First-principles data

Compound  Space group  System  Theory  Remark  Result  measured
Nb2TaC3  C2/c  -  PET-OMat-S (machine-learned potential)  -  volume 11.4 Å³/atom  -
ordered Sc0.5Al0.5N  P3m1  -  SevenNet-0 (machine-learned potential)  -  volume 12.5 Å³/atom  -
SnNbS3Se  P3m1  -  PBE+D3(BJ)  -  formation energy -0.73 eV/atom  -
CdZnS2  R3m  -1.6% uniaxial strain along [0001]  TPSS  -  calculated band gap 1.58 eV  -
SbB3N4  Imm2  -  GFN1-xTB (tight binding)  without LO-TO splitting  highest zone-center phonon 1601 cm-1  -
MoNbS2Se2  P3m1  -  PBE+D3(BJ)  -  formation energy -0.91 eV/atom  -
ordered GaSb0.75P0.25  P-43m  -  r2SCAN meta-GGA  -  volume 26.5 Å³/atom  -
ordered Sn0.5Ge0.5S0.5Se0.5  -  freestanding sheet  DFT (PBE)  doubtful: it includes the strain energy of another functional's geometry  formation energy -0.27 eV/atom  -
In2GaSe3  -  sheet, +1% uniaxial strain along a shortest lattice vector  WC  -  electron affinity 4.07 eV  -
NiHf2  I4/mcm  -  DFT (PBEsol)  -  density 13.39 g/cm³; mean distance to the nearest neighbour 2.653 Å; lattice constant a 6.334 Å; lattice constant c 5.141 Å; mean distance from the Hf site to its 15 nearest neighbours 3.088 Å  a = 6.405, c = 5.252 Å
Ir3LaSi2  P6/mmm  -  rev-vdW-DF2  -  density of states within about 0.2 eV of the Fermi level 0.238 states/eV per atom  -
L10 PdPt  -  (001) plane strained biaxially by -0.5%  DFT (PBEsol)  -  density of states within about 0.2 eV of the Fermi level 1.822 states/eV per atom; energy relative to the unstrained cell 0.627 meV/atom; mean in-plane stress, positive in tension -1.139 GPa  -
defect chalcopyrite mercury gallium selenide  I-4  (001) plane strained biaxially by -1%  PET-MAD-S 1.6 (machine-learned potential)  -  energy relative to the unstrained cell 0.748 meV/atom; mean in-plane stress, positive in tension -0.460 GPa  -
platinum monogermanide  P6_3mc  -  DFT (PBE)  -  volume 21.6 Å³/atom  PtGe (Pnma): volume = 16.14 Å³/atom (diffraction)
LuScTa2O8  P2  -1.5% biaxial strain in the (001) plane  DFT (PBE)  -  calculated band gap 4.19 eV  -
VHf2N3  P-3m1  ε_biax = +2.4% in the (11-20) plane, all other strains zero  DFT (PBEsol)  -  density of states within about 0.4 eV of the Fermi level 0.501 states/eV per atom; energy relative to the unstrained cell 21.61 meV/atom; mean in-plane stress, positive in tension 13.32 GPa  -